Simulation summary

[DFT-r2SCAN] Cd3HgZn2S6 (space group Cm), +2.4% uniaxial strain along [100]: a-axis lattice constant = 15.36 angstrom, lattice parameter b = 4.002 angstrom, cell length c = 9.579 angstrom, crystal density = 5.044 g/cm^3, nearest-neighbor distance averaged over all atoms = 2.430 angstrom, minimum first-shell distance around S = 2.350 angstrom
[DFT-PBEsol] ordered NiGe0.5Si0.5 (space group Pmm2, no. 25), +2% biaxial strain in the (001) plane, other dimensions held: nearest-neighbor distance averaged over all atoms = 2.345 angstrom, minimum first-shell distance around Ni = 2.317 angstrom, longest Ni bond length in the first coordination shell = 2.741 angstrom
[Vashishta (force field)] quartz (silicon dioxide) (space group P3221, no. 154), -1.6% biaxial strain in the (0001) plane: strain energy per atom = 1.537 meV per atom, direction-averaged in-plane stress σip (positive for tension) = -1.233 GPa
[DFT-PBE] Na3In (space group I4/mmm), at 2 GPa: near-Fermi-level density of states (DOS, window half-width ≈ 0.2 eV) = 0.512 states/eV per atom, average Fermi velocity = 6.028 10⁵ m/s
[PET-MAD-S 1.6 (machine-learned potential)] rock-salt InAs (space group Fm-3m), -0.8% uniaxial strain along [110]: average volume per atom = 23 Å3/atom; vs measured: unstrained InAs (F-43m): volume 27.79 Å³/atom (diffraction)
[WC] Bi2Mg2Ca (space group P-3m1, no. 164), +1% biaxial strain in the (0001) plane: directionally averaged hole effective mass (harmonic mean) = 0.079 m_0, strain energy per atom = 1.274 meV per atom, direction-averaged in-plane stress σip (positive for tension) = 0.828 GPa; vs measured: unstrained Bi2Mg2Ca (P-3m1): hole mass 0.46 m_e (single crystal, density-of-states mass from room-temperature Seebeck and Hall data)
[DFT-PBEsol] ordered Cd0.2Zn0.8S (space group P3m1, no. 156), +2% biaxial strain in the (0001) plane, other dimensions held: electron effective mass = 0.17 m_0
[DFT (LDA)] Ga2Sn2S5 (space group P-3m1, no. 164): average volume per atom = 20 Å3/atom; vs measured: Ga2Sn2S5 (Pna21): volume 23.33 Å³/atom (diffraction)
[DFT-PBE] ScBAs2 (space group Cm): enthalpy of formation = -0.4 eV per atom
[RPBE] RhMo (space group P4/mmm, no. 123): near-Fermi-level density of states (DOS, window half-width ≈ 0.2 eV) = 0.557 states/eV per atom, average Fermi velocity = 6.848 10⁵ m/s
[DFT-PBE] PbHfO3 (space group Pbam), +1% uniaxial strain along [010]: strain energy per atom = 0.842 meV per atom, σ_uniaxial (tensile > 0) = 2.054 GPa
[DFT-PBE] NaPO3 (space group R-3c): directionally averaged hole effective mass (harmonic mean) = 1.570 m_0
[MACE-MPA-0 (machine-learned potential)] Co2RhAl (space group R-3m, no. 166) (remark: without LO-TO splitting): highest optical phonon frequency at Γ = 305 cm⁻¹
[PBE+D3(BJ)] ZnS (zinc(II) sulfide) (space group R3m, no. 160), at 12 GPa: calculated band gap = 2.8 eV; vs measured: ZnS (phase not stated) at ambient pressure: band gap 3.7 eV (298 K)
[SevenNet-l3i5 (machine-learned potential)] NbAg2NaS4 (space group I-42m, no. 121) (remark: without LO-TO splitting): highest optical phonon frequency at Γ = 393 cm⁻¹
[DFT-r2SCAN] SnGeSi2O8 (space group Cmmm): electron effective mass = 0.33 m_0